Task: estimate the DFT-r2SCAN result for AgCuLa3 [Cmcm, no. 63].
Answer: mean Bader atomic volume of lanthanum 28.7 Å3, mean Bader atomic volume of copper 27.1 Å3 and mean Bader atomic volume of silver 30.4 Å3

Task: estimate the DFT-r2SCAN result for Mg4Pd7Ga6 [Im-3m].
Answer: E_f -0.61 eV atom⁻¹

Q: What does DFT-r2SCAN give for AlCoZr4 [I422, no. 97]?
A: The CIELAB lightness is 80, the colour parameter a* is 1, the colour coordinate b* is 2 and the C* value in CIELAB color space is 2.

Task: estimate the DFT-r2SCAN result for NiPt9Ga2 [P4/mmm].
Answer: electronic DOS at the Fermi energy 0.86 per eV per atom

Q: What does DFT-r2SCAN give for Ba2RhPd3Sn4 [P-4m2]?
A: The volume per atom is 24.3 A^3/atom.

Q: What does DFT-r2SCAN give for Al4Au2Ca [Pnma, no. 62]?
A: The DOS at E_F with SOC is 0.28 per eV per atom.

Task: estimate the DFT-r2SCAN result for O3PtSr2 [Immm, no. 71].
Answer: energy offset between the first and second valence bands 0.08 eV

Q: What does r2SCAN+U give for HKMn2O9P2 [P21/m, no. 11]?
A: The mean Bader atomic volume of potassium is 18.6 Å3, the mean Bader atomic volume of manganese is 8.1 Å3, the mean Bader atomic volume of hydrogen is 1.6 Å3, the mean Bader atomic volume of phosphorus is 2.8 Å3 and the mean Bader atomic volume of oxygen is 15.2 Å3.

Q: What does DFT-r2SCAN give for Ni5Ir [P-62m]?
A: The (ρλ)_max (worst transport axis) is 9.74 ×10⁻¹⁶ Ω m² and the spin polarization of the current is 52 %.

Q: What does DFT-r2SCAN give for CuLa5O7S5Ti2 [Pnma, no. 62]?
A: The volume per atom is 17.5 A^3/atom.
When it is measured, the volume is 17.51 Å³/atom (diffraction).

Q: What does r2SCAN+U shifted to the HSE06 gap give for double perovskite CoLa2O6Ti?
A: The photon energy at which the direct absorption coefficient reaches 1 μm⁻¹ is 3.96 eV, the theoretical absorption onset relative to the band gap is 0.13 eV, the photon energy at which the direct absorption coefficient reaches 10 μm⁻¹ is 4.25 eV, the direct optical absorption coefficient α at λ = 589 nm is 0.00 per μm and the ideal solar cell efficiency for a 0.5 μm thick absorber with direct absorption only is 0.0 %.

Task: estimate the DFT-HSE06 result for Ag6CuF8 [C2/m, no. 12].
Answer: theoretical E_g 2.04 eV

Task: estimate the r2SCAN+U result for SrMnSi2O6 [C2/c].
Answer: electron DOS effective mass 0.42 m_e, CB effective density of states at room temperature 6.9e+18 cm⁻³, E(next same-spin CB) − E(lowest CB) 1.22 eV, valence-band hole effective mass 7.8 m_e, hole DOS effective mass 20 m_e and N_v at room temperature 2.2e+21 cm⁻³

Q: What does DFT-r2SCAN give for Al3Au6Ca [P1, no. 1]?
A: The plasma energy is 4.35 eV, the Fermi-surface rms average of v_F is 6.40 ×10⁵ m/s, the ρ_0λ product is 17.8 ×10⁻¹⁶ Ω m², the minimum plasma frequency is 4.16 eV, the max. plasma freq. is 4.62 eV and the ρλ product along the best axis is 16.9 ×10⁻¹⁶ Ω m².

Task: estimate the DFT-r2SCAN result for In2Mg5Sn [I4/mmm, no. 139].
Answer: In 5s partial density of states at the Fermi level per eV per In atom 0.11, In 5p partial density of states at the Fermi level per eV per In atom 0.45, Sn 5s partial density of states at the Fermi level per eV per Sn atom 0.055 and Sn 5p partial density of states at the Fermi level per eV per Sn atom 0.31

Q: What does r2SCAN+U give for CrNiO6Sb [P42nm, no. 102]?
A: The Ni-site V_zz is -2.65 ×10²¹ V/m², the electric field gradient asymmetry η at the nickel nucleus is 0.10, the absolute value of the nuclear quadrupole coupling constant of nickel is 10.4 MHz, the highest pure quadrupole resonance frequency of nickel is 5.20 MHz, the Cr-site V_zz is 5.97 ×10²¹ V/m² and the electric field gradient asymmetry η at the chromium nucleus is 0.73.

Task: estimate the DFT-r2SCAN result for Ga3O7P [R3m, no. 160].
Answer: m_h (∥ ab) 3.9 m_e and effective hole mass along the crystallographic c axis 2.8 m_e

Task: estimate the DFT-r2SCAN result for CuZnZr [P-6m2, no. 187].
Answer: volume per atom 15.8 A^3/atom

Task: estimate the DFT-r2SCAN result for RhPd3As8 [R-3].
Answer: second-order elastic constant C11 196 GPa, second-order elastic constant C12 90.6 GPa, second-order elastic constant C13 100 GPa, second-order elastic constant C33 181 GPa, second-order elastic constant C44 67.8 GPa and second-order elastic constant C14 18.8 GPa

Task: estimate the r2SCAN+rVV10 result for Ag2Cl6PdSr [P1, no. 1].
Answer: m_h at 6° to [100] 1.7 m_e, hole effective mass at 12° from the normal to the ac plane 5.6 m_e and effective hole mass along a direction tilted 15° from the normal to the a–b plane 19 m_e

Q: What does r2SCAN+rVV10 give for AgP3S6 [P2/c, no. 13]?
A: The m_h at 15° to [100] is 3.9 m_e and the m_h* perpendicular to that direction is 1.0 m_e.

Q: What does DFT-r2SCAN give for Ga6Ir7Y4 [Im-3m, no. 229]?
A: The modulus of rigidity (G) is 76.1 GPa, the modulus of elasticity in tension is 197 GPa, the Poisson coefficient is 0.29, the crystal density is 12 g/cc, the incompressibility K is 157 GPa and the universal anisotropy index A^U is 0.07.

Task: estimate the r2SCAN + SOC result for Co8Ge3Mn4Si [R-3m, no. 166].
Answer: magneto-crystalline anisotropy energy density K_MCA 0.0053 MJ/m³, MCA energy 0.0005 meV per magnetic atom, anisotropy field B_a 0.010 T, hardness parameter κ 0.06, upper limit of the energy product 11 kJ/m³ and spin magnetization 1.29 T

Task: estimate the r2SCAN+U+rVV10 result for Fe2HBr6 [P-1].
Answer: conduction-band effective mass 6° off the bc-plane normal 18 m_e

Q: What does DFT-HSE06 give for MgMnO6Pt [P-31c, no. 163]?
A: The theoretical E_g is 0.00 eV.

Task: estimate the r2SCAN+rVV10 result for Cl11Pa2Sr [I4/mcm, no. 140].
Answer: ⟨q_Bader⟩(Sr) 1.69 e, ⟨q_Bader⟩(Pa) 2.60 e and ⟨q_Bader⟩(Cl) -0.63 e

Q: What does DFT-r2SCAN give for CoGa5Zr [P4/mmm, no. 123]?
A: The imaginary dielectric function ε_2 (interband only) at 0.5 eV is 34, the imaginary dielectric function ε_2 (interband only) at 0.75 eV is 22, the imaginary dielectric function ε_2 (interband only) at 1 eV is 22, the imaginary dielectric function ε_2 (interband only) at 1.25 eV is 26, the imaginary dielectric function ε_2 (interband only) at 1.5 eV is 21 and the imaginary dielectric function ε_2 (interband only) at 2 eV is 18.

Task: estimate the r2SCAN+rVV10 result for PSeTe2Y4 [P2/m, no. 10].
Answer: mean Bader atomic volume of yttrium 16.3 Å3, mean Bader atomic volume of phosphorus 31.6 Å3, mean Bader atomic volume of tellurium 39.7 Å3 and mean Bader atomic volume of selenium 31.8 Å3

Task: estimate the DFT-HSE06 result for NaPdSe3U [Cmcm, no. 63].
Answer: theoretical E_g 0.54 eV

Q: What does r2SCAN+rVV10 give for FeHo7I12 [R-3, no. 148]?
A: The Fe site magnetic moment without 4f moments is -0.52 μB.

Q: What does DFT-HSE06 give for Ba3FeSe6U [R-3c, no. 167]?
A: The theoretical smallest direct band-gap energy E_g,dir is 1.90 eV.

Task: estimate the r2SCAN + SOC result for Co3Ir2Ni4 [C2/m, no. 12].
Answer: magneto-crystalline anisotropy energy density K_MCA 6.72 MJ/m³, MCA energy 0.63 meV per magnetic atom, anisotropy field B_a 14 T, hardness parameter κ 2.41, upper limit of the energy product 289 kJ/m³ and spin magnetization 1.21 T